Calculated properties

Compound, Symmetry, System, observed, Functional, Remark, Result
SnSi3O8, Cmmm, -, -, DFT-PBEsol, -, formation enthalpy -2.39 eV atom⁻¹
NiSi₃P₄, "I-42m, #121", -, -, AM05, -, calculated minimum direct band gap 0.489 eV
NiCdO₄ (nickel cadmium oxide), "Amm2, #38", at 5 GPa, -, PBE+D3(BJ), -, calculated band gap Eg 0.00 eV
Ge5Si3, Pm, -, -, DFT-PBEsol, -, formation enthalpy 0.02 eV atom⁻¹
Co₃Ni₂Si₁₀ (cobalt nickel silicide), "C2/m, #12", +2% uniaxial strain along [010], -, DFT-PBE, -, distance from silicon to the furthest atom in its first coordination sphere 2.729 angstrom; mean lateral strain ε_lat -0.558 %
La₃Mg intermetallic, "Pm-3m, #221", -, -, DFT-PBEsol, doubtful, density of electronic states g(E) within roughly 0.2 eV on either side of the Fermi level 1.255 states/eV per atom
CsBa2AsBr2, P-6m2, +1.5% biaxial strain in the (0001) plane, -, DFT-HSE06, -, calculated band gap Eg 1.53 eV
SnSi5, P3m1, -, -, DFT (LDA), -, bulk modulus K 82 GPa
LiBiO₂ (lithium bismuth oxide), "R-3m, #166", -, -, PBE+D3(BJ), doubtful: the cell is unstable against strain in DFT, bulk modulus K 74 GPa
K₂TaNbO₆ (potassium tantalum niobium oxide), "Fm-3m, #225", -, -, DFT-PBE, without LO-TO splitting, highest phonon wavenumber at q = 0 (without LO–TO splitting) 866 cm-1
Fe₂AlO₄ spinel, -, -, -, DFT-PBEsol, doubtful, density of electronic states g(E) within roughly 0.4 eV on either side of the Fermi level 0.390 states/eV per atom; spin polarisation of the electronic states near the Fermi level -83.57 %
GaAl₂AsSb₂, "Pm, #6", -, -, GW (G₀W₀@PBEsol), -, calculated minimum direct band gap 1.016 eV
rock-salt LaAs, -, -, volume 29.09 Å³/atom (diffraction), PET-MAD-S 1.6 (machine-learned potential), -, cell volume per atom 29.1 Å3/atom
wurtzite ZnSe, -, -, "ZnSe (zincblende, F-43m): highest zone-centre phonon 207 cm⁻¹ (Raman scattering)", DFT-PBE, without LO-TO splitting, highest phonon wavenumber at q = 0 (without LO–TO splitting) 202 cm-1
TaNb₃Co₈ intermetallic, "P-4m2, #115", "-3% biaxial strain in the (001) plane, other dimensions held", -, DFT (LDA), -, density of electronic states g(E) within roughly 0.4 eV on either side of the Fermi level 1.328 states/eV per atom; strain energy per atom 46.99 meV atom⁻¹; mean in-plane stress (negative in compression) -22.38 GPa
La₃Y₃TaNbSe₁₄, "P1, #1", -, -, MACE-MPA-0 (machine-learned potential), -, formation enthalpy -1.47 eV atom⁻¹